{"compound": "PbHfO3", "space_group": "I4/m", "method": "DFT-PBE", "mass per unit volume [g/cm^3]": 8.180, "mean nearest-neighbor separation [angstrom]": 2.030, "unit cell dimension a [angstrom]": 13.33, "c lattice constant [angstrom]": 3.966, "mean bond length between the Hf site and its 4 nearest neighbours [angstrom]": 2.009}
{"compound": "orthorhombic ditantalum pentoxide", "space_group": "Cmmm", "measured": "Ta2O5 (rhombic): density = 8.2 g/cm³", "method": "DFT-PBE", "mass per unit volume [g/cm^3]": 7.434, "mean nearest-neighbor separation [angstrom]": 1.947, "unit cell dimension a [angstrom]": 3.866, "cell parameter along the b axis [angstrom]": 13.14, "c lattice constant [angstrom]": 3.886, "shortest distance between tantalum and a neighbouring atom [angstrom]": 1.912}
{"compound": "monoclinic MgZnO₂", "space_group": "C2", "method": "DFT-PBEsol", "mass per unit volume [g/cm^3]": 5.290, "mean nearest-neighbor separation [angstrom]": 2.110, "unit cell dimension a [angstrom]": 10.40, "cell parameter along the b axis [angstrom]": 6.002, "c lattice constant [angstrom]": 5.192, "conventional-cell β [degrees]": 109.5}
{"compound": "rhombohedral Sc₂OSeTe", "space_group": "R3m", "method": "PBE+D3(BJ)", "mass per unit volume [g/cm^3]": 5.421, "mean nearest-neighbor separation [angstrom]": 2.473, "unit cell dimension a [angstrom]": 3.661, "c lattice constant [angstrom]": 24.73, "mean distance between the Sc site and its first-shell neighbors [angstrom]": 2.533}
{"compound": "zinc blende SiGe", "system": "-0.75% biaxial strain in the (001) plane", "method": "DFT-PBE", "mass per unit volume [g/cm^3]": 3.821, "mean nearest-neighbor separation [angstrom]": 2.423, "shortest Si–neighbor distance in the first coordination shell [angstrom]": 2.423, "maximum distance from Si to its first-shell neighbors [angstrom]": 2.423, "relative change in the (001) interplanar spacing [%]": 0.533}
{"compound": "wurtzite indium monoantimonide", "space_group": "P6₃mc", "measured": "InSb (F-43m): density = 5.78 g/cm³ (300 K); InSb (P63mc): a = 4.571, c = 7.522 Å (nanostructure, X-ray diffraction)", "method": "DFT-PBE", "mass per unit volume [g/cm^3]": 5.420, "mean nearest-neighbor separation [angstrom]": 2.864, "unit cell dimension a [angstrom]": 4.669, "c lattice constant [angstrom]": 7.680, "mean bond length between the Sb site and its 4 nearest neighbours [angstrom]": 2.866}
{"compound": "monoclinic HfMo₂N₃", "space_group": "Cm", "method": "DFT-PBEsol", "mass per unit volume [g/cm^3]": 10.96, "mean nearest-neighbor separation [angstrom]": 2.166, "unit cell dimension a [angstrom]": 12.44, "cell parameter along the b axis [angstrom]": 2.931, "c lattice constant [angstrom]": 7.591, "conventional-cell β [degrees]": 115.4}
{"compound": "NaSrSn2O6", "space_group": "Cmmm", "method": "DFT-r2SCAN", "mass per unit volume [g/cm^3]": 5.611, "mean nearest-neighbor separation [angstrom]": 2.154, "unit cell dimension a [angstrom]": 7.952, "cell parameter along the b axis [angstrom]": 8.069, "c lattice constant [angstrom]": 4.096, "mean bond length between the Sn site and its 6 nearest neighbours [angstrom]": 2.044}
{"compound": "tetragonal Sc₂Ga₂SbN₅", "space_group": "I4̄m2", "method": "DFT-PBEsol", "mass per unit volume [g/cm^3]": 5.069, "mean nearest-neighbor separation [angstrom]": 2.053, "unit cell dimension a [angstrom]": 3.343, "c lattice constant [angstrom]": 24.68, "mean bond length between the Sb site and its 4 nearest neighbours [angstrom]": 2.282}
{"compound": "cubic molybdenum monophosphide", "space_group": "Fm3̄m", "measured": "MoP (hexagonal, P-6m2): density = 7.34 g/cm³ (298 K)", "method": "DFT-PBEsol", "mass per unit volume [g/cm^3]": 7.174, "mean nearest-neighbor separation [angstrom]": 2.449, "unit cell dimension a [angstrom]": 4.898, "shortest distance between molybdenum and a neighbouring atom [angstrom]": 2.449}
{"compound": "Sr2HfSnO6", "space_group": "I4/m", "method": "DFT-r2SCAN", "mass per unit volume [g/cm^3]": 7.018, "mean nearest-neighbor separation [angstrom]": 2.171, "unit cell dimension a [angstrom]": 5.717, "c lattice constant [angstrom]": 8.230, "mean bond length between the Sn site and its 6 nearest neighbours [angstrom]": 2.057}
{"compound": "cubic strontium titanium trioxide", "space_group": "Pm3̄m", "system": "+2% uniaxial strain along [110]", "measured": "unstrained SrTiO3 (perovskite, cubic, Pm-3m): density = 5.116 g/cm³ (298 K, X-ray)", "method": "DFT-PBEsol", "mass per unit volume [g/cm^3]": 5.098, "mean nearest-neighbor separation [angstrom]": 2.109, "shortest Ti–neighbor distance in the first coordination shell [angstrom]": 1.940, "maximum distance from Ti to its first-shell neighbors [angstrom]": 1.963, "mean transverse strain ε_trans [%]": -0.460}